DFT results

r²SCAN predicts that ordered Mg0.5Zn0.5O (#187) (+2% biaxial strain parallel to (10-10)) has a lattice constant c of 4.361 Å, a density of 4.460 g/cm³, a mean distance to the nearest neighbour of 1.999 Å, a shortest distance from Mg to its first shell of neighbours of 1.997 Å, a longest distance from Mg to its first shell of neighbours of 2.181 Å and a strain normal to the (10-10) plane of -2.433 %. r²SCAN gives Br5Cs2IZr (#107) (-0.8% biaxial strain parallel to (100)) a lattice constant c of 11.06 Å, a density of 4.255 g/cm³, a mean distance to the nearest neighbour of 2.948 Å, a shortest distance from I to its first shell of neighbours of 2.890 Å, a longest distance from I to its first shell of neighbours of 2.890 Å and a strain normal to the (100) plane of 0.574 %. r²SCAN predicts that TiNiSi4 (P4/mmm) (+0.8% biaxial strain in the (100) plane) has a lattice constant c of 6.959 Å, a density of 4.116 g/cm³, a mean distance to the nearest neighbour of 2.398 Å, a shortest distance from Ni to its first shell of neighbours of 2.348 Å, a longest distance from Ni to its first shell of neighbours of 2.354 Å and a strain normal to the (100) plane of -0.532 %. r²SCAN predicts that Ag2AsCuTe4 (#82) (+2% biaxial strain parallel to (110)) has a lattice constant c of 12.13 Å, a density of 5.918 g/cm³, a mean distance to the nearest neighbour of 2.630 Å, a shortest distance from As to its first shell of neighbours of 2.667 Å, a longest distance from As to its first shell of neighbours of 2.685 Å and a strain normal to the (110) plane of -1.887 %. HSE06 gives AgF6NaPt (#149) (remark: doubtful: two programs disagree under PBEsol) a lattice constant c of 4.736 Å. r²SCAN predicts that CaO8Zn7 (#156) (+0.75% biaxial strain parallel to (10-10)) has a lattice constant c of 5.290 Å, a density of 5.212 g/cm³, a mean distance to the nearest neighbour of 1.982 Å, a shortest distance from Zn to its first shell of neighbours of 1.945 Å, a longest distance from Zn to its first shell of neighbours of 2.011 Å and a strain normal to the (10-10) plane of -0.907 %. r²SCAN predicts that AlB2-type HfB2 (P6/mmm) (+0.75% biaxial strain in the (10-10) plane) has a lattice constant c of 3.507 Å, a density of 11.07 g/cm³, a mean distance to the nearest neighbour of 2.043 Å, a shortest distance from Hf to its first shell of neighbours of 2.518 Å, a longest distance from Hf to its first shell of neighbours of 2.527 Å and a strain normal to the (10-10) plane of -0.216 %. In experiments on unstrained HfB2 (ZrB2 type, hexagonal, P6/mmm), a = 3.141, c = 3.47 Å (X-ray diffraction). In experiments on unstrained HfB2 (hexagonal, P6/mmm), the density is 11.2 g/cm³ (theoretical density). HSE06 predicts that chalcopyrite CdP2Si (uniaxial [100] strain of +0.5%) has a lattice constant c of 10.46 Å, a density of 3.950 g/cm³, a mean distance to the nearest neighbour of 2.334 Å, a shortest distance from Si to its first shell of neighbours of 2.255 Å, a longest distance from Si to its first shell of neighbours of 2.257 Å and a mean transverse strain of -0.170 %. In experiments on unstrained CdP2Si (I-42d), a = 5.68, c = 10.44 Å. In experiments on unstrained CdP2Si (chalcopyrite, I-42d), the density is 4 g/cm³. r²SCAN predicts that BCu2GaTe4 (#82) (uniaxial [100] strain of -1%) has a lattice constant c of 11.48 Å, a density of 6.122 g/cm³, a mean distance to the nearest neighbour of 2.412 Å, a shortest distance from Ga to its first shell of neighbours of 2.628 Å, a longest distance from Ga to its first shell of neighbours of 2.629 Å and a mean transverse strain of 0.332 %. r²SCAN gives Cs2H4Mg (#139) (-1.2% biaxial strain parallel to (100)) a lattice constant c of 14.67 Å, a density of 3.633 g/cm³, a mean distance to the nearest neighbour of 2.305 Å, a shortest distance from Mg to its first shell of neighbours of 1.930 Å, a longest distance from Mg to its first shell of neighbours of 2.161 Å and a strain normal to the (100) plane of 0.706 %. In the lab, unstrained Cs2H4Mg (I4/mmm) shows a = 4.326, c = 14.76 Å (X-ray and neutron powder diffraction at ambient conditions). r²SCAN+D3(BJ) predicts that beta-InSe (#194) (uniaxial [11-20] strain of +1%) has a lattice constant c of 16.91 Å, a density of 5.397 g/cm³, a mean distance to the nearest neighbour of 2.643 Å, a shortest distance from Se to its first shell of neighbours of 2.643 Å, a longest distance from Se to its first shell of neighbours of 2.648 Å and a mean transverse strain of -0.276 %. Measurements on unstrained InSe (beta polytype, hexagonal, P63/mmc) find a = 4.005, c = 16.66 Å (single crystal, X-ray diffraction). Measurements on unstrained InSe (hexagonal, P63/mmc) find a density of 5.55 g/cm³. PBEsol gives rhombohedral O3V2 (-2% biaxial strain parallel to (10-10)) a lattice constant c of 13.94 Å, a density of 5.410 g/cm³, a mean distance to the nearest neighbour of 1.928 Å, a shortest distance from O to its first shell of neighbours of 1.926 Å, a longest distance from O to its first shell of neighbours of 2.009 Å and a strain normal to the (10-10) plane of 2.324 %. In experiments on unstrained O3V2 (corundum, R-3c), a = 4.952, c = 14.003 Å (single crystal, metallic phase) and the density is 4.87 g/cm³ (given as specific gravity).